Formula; Space group; System; Theory; Remark; Result; experiment
alpha-quartz SiO₂; P3₂21; +2% biaxial strain in the (0001) plane, other dimensions held; BKS (force field); without LO-TO splitting; top zone-centre optical mode 1227 cm⁻¹; unstrained SiO2 (P3221): highest zone-centre phonon 1157 cm⁻¹ (1.5 K, infrared reflectivity fit)
Cr₂Hg₄As₃I₃; Pm; +1.5% biaxial strain in the (100) plane; DFT-PBEsol; -; magnetization M 0.65 μ_B/atom; -
SnSiO₄; Cmmm; -2% biaxial strain in the (001) plane; DFT-PBEsol; -; "unit-cell parameter a 6.149 Å; b-axis length 6.306 Å; c lattice constant 3.000 Å; density 6.018 g cm⁻³; mean nearest-neighbour distance 1.823 Å; minimum first-shell coordination distance d_min of Si 1.726 Å"; -
Heusler InNi₂Mg; Fm3̄m; -1.5% biaxial strain in the (001) plane; DFT-PBEsol; -; calculated energy band gap 0.00 eV; -
SrMnPbBi; I4/mmm; -; MACE-MPA-0 (machine-learned potential); not the ground state; E_form -0.17 eV atom⁻¹; -
GeBi₃SbTe₇; P3m1; -; DFT (LDA); -; average electron effective mass 0.11 m₀; -
V6PN2; P-31m; P-31m order with 33% unlike pairs; DFT (LDA); -; "density 6.007 g cm⁻³; mean nearest-neighbour distance 1.995 Å; unit-cell parameter a 4.892 Å; c lattice constant 9.726 Å"; -
Ta₄CN; P31m; -; PET-MAD-S 1.6 (machine-learned potential); -; E_form -0.88 eV atom⁻¹; -
Mg₃ZnO₄ (magnesium zinc oxide); R3̄m; -2% biaxial strain in the (0001) plane; rigid-ion Morse (force field); -; cell volume per atom 9.1 Å3/atom; -
KHgCl₃ (potassium mercury chloride); Pm3̄m; -; DFT-r2SCAN; -; cell volume per atom 29.4 Å3/atom; -
Pt₃Ni₅Si₄ (platinum nickel silicide); P3m1; -; DFT-PBEsol; -; "unit-cell parameter a 3.905 Å; c lattice constant 11.15 Å; density 11.17 g cm⁻³; mean nearest-neighbour distance 2.350 Å; minimum first-shell coordination distance d_min of Si 2.253 Å; largest Si–ligand distance in the first coordination shell 2.904 Å"; -
TiO2; P3221; -1.2% biaxial strain in the (11-20) plane; DFT-PBEsol; without LO-TO splitting; top zone-centre optical mode 968 cm⁻¹; unstrained TiO2 (rutile, P42/mnm): highest zone-centre phonon 826 cm⁻¹ (Raman)
ZnSnO3; R3c; -1.2% biaxial strain in the (0001) plane; PBE0@PBE; -; calculated energy band gap 3.56 eV; unstrained ZnSnO3 (R3c): band gap 3.4 eV
intermetallic NaHfAl₄; Pm; -; DFT-PBEsol; -; mean Hf-site bond distance (CN = 14) 3.142 Å; -
Cs₂LiInCl₆ (cesium lithium indium chloride); P4/mmm; -0.8% biaxial strain in the (001) plane; HSE06@PBE; -; calculated energy band gap 2.24 eV; -
InS; P63/mmc; -; DFT (LDA); -; cell volume per atom 25.0 Å3/atom; InS (Pnnm): volume 23.29 Å³/atom (diffraction)
In4GaAl2P7; R3m; -; GFN1-xTB (tight binding); -; cell volume per atom 24.3 Å3/atom; -
GeSi₂O₆; C222; -1.5% biaxial strain in the (001) plane; rigid-ion Morse (force field); -; cell volume per atom 14.7 Å3/atom; -
intermetallic TaCu; Pm3̄m; started as CsCl type; MS2; doubtful: it includes the strain energy of another functional's geometry; E_form 0.17 eV atom⁻¹; -
Sn₂C₃Si₃; P3m1; -; DFT-r2SCAN; doubtful: it includes the strain energy of another functional's geometry; E_form 0.46 eV atom⁻¹; -
GaAl₃N₄ (gallium aluminum nitride); P3m1; +1.6% uniaxial strain along [0001]; DFT-r2SCAN; -; cell volume per atom 10.8 Å3/atom; -
hcp Ag; P6₃/mmc; -1.5% biaxial strain in the (11-20) plane; DFT-r2SCAN; doubtful: the k-mesh, or the interpolation on it, may be too coarse; "strain-induced change in total energy 3.984 meV per atom; mean biaxial stress (tension positive) -2.270 GPa"; -
YF₃ (yttrium fluoride); Pm3̄m; -; PW91; doubtful; hole conductivity effective mass (directional harmonic mean) 4.295 m₀; -
MgGa2P2; R-3m; -; MACE-MPA-0 (machine-learned potential); -; compression modulus 71 GPa; -
intermetallic Zr₂Cu; I4/mcm; -; DFT-PBEsol; -; cell volume per atom 18.3 Å3/atom; Zr2Cu (I4/mmm): volume 19.33 Å³/atom (diffraction)
intermetallic MnCoPtNi; Pmmm; -1.5% biaxial strain in the (001) plane; DFT-PBEsol; -; cell volume per atom 11.7 Å3/atom; -
ScPb₂TaO₆ (scandium lead tantalum oxide); Pmm2; -1% uniaxial strain along [100]; mBJ; doubtful; hole conductivity effective mass (directional harmonic mean) 0.648 m₀; -
As; Pm-3m; -; MACE-MPA-0 (machine-learned potential); -; "isotropic shear modulus μ (Hill approximation) 43.53 GPa; Young's modulus (Voigt–Reuss–Hill average) 111.3 GPa; elastic stiffness constant C11 217.2 GPa; elastic stiffness constant C12 17.37 GPa; elastic stiffness constant C44 23.03 GPa"; As (R-3m): Young's modulus 39 GPa
FeSbTe4; P2/m; -; rev-vdW-DF2; -; E_form -0.07 eV atom⁻¹; -
Sr2BN2Br; R-3m; -3% biaxial strain in the (0001) plane; DFT-PBE; -; average electron effective mass 0.37 m₀; -
TiSiC₂; P3m1; -1.6% uniaxial strain along [11-20]; DFT-PBEsol; -; cell volume per atom 11.5 Å3/atom; -
PdNi3; C2/m; -; PW91; -; "N(E) within ~0.2 eV of EF 1.645 states/eV per atom; DOS spin polarization near EF -78.35 %; largest local magnetic moment (spin contribution) 0.761 μ_B"; -